DFT results

Crystal, Symmetry, System, Theory, Result, observed
SnSe, P21/m, -, DFT-HSE06, theoretical smallest valence-to-conduction band gap at the same k-point 1.085 eV; directionally averaged hole effective mass (harmonic mean) 0.133 m_e, "SnSe (Pnma): hole mass = 0.35 m_e (photoemission); SnSe (orthorhombic, Pnma): smallest direct gap = 1.2 eV (300 K)"
ordered HgSe0.5Te0.5 (110) surface, No. 31, t_film = 12.0 Å, DFT-HSE06, theoretical smallest valence-to-conduction band gap at the same k-point 1.805 eV, -
Cd2ZnTe3 (100) surface, No. 5, t_film = 13.5 Å, DFT-HSE06, theoretical smallest valence-to-conduction band gap at the same k-point 2.113 eV, -
ordered HgS0.6Se0.4 (100) surface, No. 5, t_film = 14.2 Å, DFT-HSE06, theoretical smallest valence-to-conduction band gap at the same k-point 1.431 eV, -